Q: What does r2SCAN+rVV10 give for MoZrO5 in P-1, triclinic?
A: The ΔE_f is -2.80 eV/atom.

Q: What does r2SCAN+D4 give for W26S53 in Cm, monoclinic?
A: The ρ is 7.11 g/cm^3 and the energy above the convex hull of competing phases is 28 meV/atom.

Task: estimate the r2SCAN+rVV10 result for Pd3NdH4 in P-4n2, tetragonal.
Answer: ρ 9.05 g/cm^3, energy above the convex hull of competing phases 12 meV/atom and density of states at the Fermi level 0.04 per eV per atom

Task: estimate the r2SCAN+rVV10 result for Al2CaTe4 in P4/nbm, tetragonal.
Answer: bulk elastic modulus 31 GPa

Task: estimate the r2SCAN+rVV10 result for Ag3GaSnO5 in C2/m.
Answer: volume 14.3 Å³/atom

Task: estimate the DFT-r2SCAN result for Os3V5B12 in P-6m2, hexagonal.
Answer: bulk elastic modulus 303 GPa

Task: estimate the r2SCAN+U result for V3Mn2Mg10O15 in Cm, monoclinic.
Answer: largest local moment 4.17 Bohr magnetons and energy change from FM to the most stable non-FM ordering -137 meV per magnetic atom

Task: estimate the DFT-r2SCAN result for a (100) slab of Ni24Mn3Ge4Sb in Pm-3m, cubic.
Answer: specific surface energy 2.06 J m-2

Q: What does the RPA on the volume (on r2SCAN's orbitals) give for Ba2MnO6H6 in P2_1/c, monoclinic?
A: The V_RPA is 10.99 Å³/atom.
As measured, Ba2MnO6H6 (P21/c) has a volume of 11.10 Å³/atom (298 K, diffraction).

Q: What does PBEsol+DMFT at 600 K with a fixed double counting, paramagnetic give for NiPd2 in Immm (double counting: fixed, bands: pbesol, kelvin: 600)?
A: The paramagnetic DMFT band gap is 0.0 eV, the DMFT mass enhancement is 1.90, the DMFT Sommerfeld coefficient per mole of formula units is 33.4 mJ/(mol K²), the max. long-lived local moment m_z (DMFT, PM phase) is 0.60 Bohr magnetons and the maximum DMFT instantaneous local moment √⟨m_z²⟩ is 1.07 Bohr magnetons.

Q: What does DFT-r2SCAN give for Al2Mg2O5 in Cm, monoclinic?
A: The ΔE_f is -3.15 eV/atom.

Task: estimate the r2SCAN+rVV10 result for Ir2RuO7 in C222_1, orthorhombic.
Answer: ρ 9.50 g/cm^3, energy above the convex hull of competing phases 23 meV/atom, cohesive energy per atom 5.14 eV/atom and density of states at the Fermi level 0.52 per eV per atom

Task: estimate the DFT-r2SCAN result for Al2GaCo in Cm, monoclinic.
Answer: ΔE_f -0.32 eV/atom

Q: What does DFT-r2SCAN give for Ba2Ge in Fm-3m, cubic?
A: The ΔE_f is -0.60 eV/atom.

Task: estimate the DFT-r2SCAN result for Zr3MnN5 in P6_3/mmc, hexagonal.
Answer: volume 12.0 Å³/atom

Q: What does DFT-r2SCAN give for Au2Sr3O4 in P2_1/c, monoclinic?
A: The ΔE_f is -2.01 eV/atom.

Task: estimate the DFT-r2SCAN result for PdNiGe in P-62m, hexagonal.
Answer: bulk elastic modulus 180 GPa

Task: estimate the DFT-r2SCAN result for Co2MnB2 in Cmmm, orthorhombic.
Answer: bulk elastic modulus 194 GPa

Q: What does r2SCAN+rVV10 give for Bi2SiS5 in P-1, triclinic?
A: The ΔE_f is -0.53 eV/atom.

Task: estimate the DFT-r2SCAN result for CoMn6Ge in Amm2, orthorhombic.
Answer: G 50 GPa and modulus of elasticity 128 GPa

Q: What does r2SCAN+rVV10 give for Ru2SO6 in P-1, triclinic?
A: The ρ is 5.05 g/cm^3, the energy above the convex hull of competing phases is 72 meV/atom, the cohesive energy per atom is 4.88 eV/atom and the density of states at the Fermi level is 0.21 per eV per atom.

Task: estimate the DFT-r2SCAN result for Sn2AuNb in Pmma, orthorhombic.
Answer: volume 22.8 Å³/atom

Task: estimate the r2SCAN+U result for VCuLi2O4 in Pna2_1, orthorhombic.
Answer: G 31 GPa and modulus of elasticity 83 GPa

Task: estimate the DFT-r2SCAN result for Bi3Al2K3 in Cmcm, orthorhombic (no spin).
Answer: ΔE_f -0.36 eV/atom